DFT results

Compound  Space group  Theory  Volume [Å³/atom]  experiment
VO<sub>2</sub>(B)  -  MACE-MPA-0 (machine-learned potential)  12.0  volume = 11.42 Å³/atom (diffraction)
GeSi9  I-4m2  PBE  20.7  -